Calculated properties

Ruddlesden-Popper Ba2SnO4 (I4/mmm), (001) surface, 6.6 Å film; HSE06@PBE; theoretical direct band gap 3.841 eV
Ge5Si (P3m1), (11-20)-oriented surface, 8.1 Å slab, dangling bonds saturated with H; HSE06@PBE; theoretical direct band gap 1.828 eV
Ga4InAs4Sb (R3m), (11-20)-oriented surface, 4.1-Å-thick slab; HSEsol; theoretical direct band gap 2.248 eV
InAlO3 (R3c), (11-20)-oriented surface, 7.8-Å-thick slab; PBE+D3(BJ); theoretical direct band gap 1.667 eV
palladium thiophosphate (P-3m1), atomically thin sheet, 1-layer; PBE+D3(BJ); theoretical direct band gap 1.820 eV
ferroelectric lithium niobate (R3c), (11-20)-oriented surface, 10.4-Å-thick slab; PW91; theoretical direct band gap 3.146 eV [experiment: bulk LiNbO3 (R3c): smallest direct gap 4.12 eV (optical absorption)]
Sc2MgGeO6 (P21/c); DFT-HSE06; theoretical direct band gap 6.365 eV
GaInSb2, (11-20)-oriented film, about 9 Å thick, with phosphorus in place of the outermost antimony; HSE06@PBE; theoretical direct band gap 1.604 eV
anatase (titanium dioxide); HSEsol; theoretical direct band gap 3.880 eV [experiment: smallest direct gap 3.98 eV (anatase, experiment quoted from earlier work)]
zirconium titanate (C2/m), (1 0 0)-oriented surface, 15.4-Å-thick slab; DFT-PBEsol; theoretical direct band gap 2.012 eV [experiment: bulk ZrTiO4 (alloy, Pbcn): band gap 3.65 eV (diffuse reflectance at room temperature)]
BaSeS (Cc); HSE06@PBE; theoretical direct band gap 2.063 eV
ZnHgSeTe (P3m1), (11-20)-oriented surface, 8.6-Å-thick slab; PBEsol+D3(BJ); theoretical direct band gap 1.117 eV
Al2InPAs2 (I-4m2), (1 0 0)-oriented surface, 8.1-Å-thick slab; revTPSS; theoretical direct band gap 1.471 eV
gallium antimonide; LAK; theoretical direct band gap 0.730 eV [experiment: band gap 0.67 eV]
Al2O3 (R3m); DFT (LDA); theoretical direct band gap 4.212 eV [experiment: Al2O3 (α, R-3c): band gap 8.7 eV (single crystal)]
scheelite-type PbWO4 (I41/a), (001) surface, 11.9 Å film; DFT-PBEsol; theoretical direct band gap 3.112 eV [experiment: bulk PbWO4 (scheelite, I41/a): band gap 3.9 eV]
Hf3SSe5 (R3), atomically thin sheet, 1-layer; optB88-vdW; theoretical direct band gap 1.584 eV
AlGaNP (R3m), (11-20)-oriented surface, 5.1-Å-thick slab; DFT-r2SCAN (remark: doubtful: the gap is so narrow that the bands may be crossed or inverted); theoretical direct band gap 0.224 eV
CaRb2H4, (001)-oriented film, about 15 Å thick, with fluorine in place of the outermost hydrogen; rev-vdW-DF2; theoretical direct band gap 3.155 eV
GaCu2ScO4 (P-3m1), (11-20)-oriented surface, 6.2-Å-thick slab; DFT-HSE06; theoretical direct band gap 2.463 eV
rock-salt sodium bromide (Fm-3m), (1 1 0)-oriented surface, 6.3-Å-thick slab; DFT (LDA); theoretical direct band gap 3.351 eV [experiment: bulk NaBr (rock-salt, Fm-3m): band gap 7.5 eV (approximate)]
silicon; DFT-r2SCAN; theoretical direct band gap 2.745 eV [experiment: smallest direct gap 3.45 eV (diamond, single crystal, onset of direct transitions)]
SnSiO4 (P21), (1 0 0)-oriented surface, 9.3-Å-thick slab; PBE+D3(BJ); theoretical direct band gap 2.573 eV
Li2CsCl3 (Cmcm), (1 1 0)-oriented surface, 21.9-Å-thick slab; MS2; theoretical direct band gap 6.112 eV